{"compound": "RuSeS", "space_group": "#198", "method": "r2SCAN+rVV10", "volume per atom [Å³/atom]": 16.1}
{"compound": "TaHf2Te2", "space_group": "#139", "method": "r2SCAN+rVV10", "volume per atom [Å³/atom]": 23.8}
{"compound": "ScHg2CsCl6", "space_group": "#119", "method": "r2SCAN+rVV10", "volume per atom [Å³/atom]": 36.5}
{"compound": "Ti2LuLiO6", "space_group": "#146", "method": "DFT-HSE06", "volume per atom [Å³/atom]": 11.4}
{"compound": "PbCa6SBr6Cl6", "space_group": "#148", "method": "DFT-r2SCAN", "volume per atom [Å³/atom]": 30.9}
{"compound": "Ru2ZrSi2", "space_group": "#139", "method": "DFT-PBE", "volume per atom [Å³/atom]": 15.7}
{"compound": "Cu2Ge", "space_group": "#129", "method": "DFT-r2SCAN", "volume per atom [Å³/atom]": 13.6}
{"compound": "HfBrCl4", "space_group": "#2", "method": "optB86b-vdW", "volume per atom [Å³/atom]": 29.1}
{"compound": "CsHBr2", "space_group": "#123", "method": "DFT-r2SCAN", "volume per atom [Å³/atom]": 38.2}
{"compound": "CoZr4Ge", "space_group": "#97", "method": "DFT-r2SCAN", "volume per atom [Å³/atom]": 19.4}
{"compound": "TbSiBO5", "space_group": "#144", "method": "DFT-r2SCAN", "volume per atom [Å³/atom]": 10.5}
{"compound": "CdLa", "space_group": "#51", "method": "DFT-r2SCAN", "volume per atom [Å³/atom]": 30.0, "experimental value": "CdLa (Pm-3m): volume = 29.89 Å³/atom (diffraction)"}
{"compound": "BaPt", "space_group": "Cmcm", "method": "DFT-r2SCAN", "volume per atom [Å³/atom]": 29.6, "experimental value": "BaPt (P63/mmc): volume = 30.01 Å³/atom (293 K, diffraction)"}
{"compound": "FeWGe", "space_group": "#216", "method": "DFT-r2SCAN", "volume per atom [Å³/atom]": 14.6}
{"compound": "PtK2H5", "space_group": "#123", "method": "r2SCAN+rVV10", "volume per atom [Å³/atom]": 15.3}
{"compound": "BaBr2", "space_group": "P-6", "method": "r2SCAN+rVV10", "volume per atom [Å³/atom]": 33.4, "experimental value": "BaBr2 (Pnma): volume = 33.90 Å³/atom (diffraction)"}
{"compound": "Sb2SiS4F4", "space_group": "#5", "method": "r2SCAN+rVV10", "volume per atom [Å³/atom]": 24.0}
{"compound": "InGe2SbTe5", "space_group": "P3m1", "method": "r2SCAN+rVV10", "volume per atom [Å³/atom]": 29.7}
{"compound": "scandium oxyiodide", "space_group": "#166", "method": "optB86b-vdW", "volume per atom [Å³/atom]": 20.3}
{"compound": "SnCu5", "space_group": "#155", "method": "DFT-PBE", "volume per atom [Å³/atom]": 13.7}
{"compound": "yttrium oxyiodide", "space_group": "#129", "method": "vdW-DF3-opt2", "volume per atom [Å³/atom]": 23.4}
{"compound": "Li3Ir2", "space_group": "R-3m", "method": "DFT-r2SCAN", "volume per atom [Å³/atom]": 14.0}
{"compound": "Ga3Hg", "space_group": "#166", "method": "r2SCAN+rVV10", "volume per atom [Å³/atom]": 19.3}
{"compound": "InTeI", "space_group": "#14", "method": "HSE06+D3", "volume per atom [Å³/atom]": 36.5, "experimental value": "volume = 38.96 Å³/atom (diffraction)"}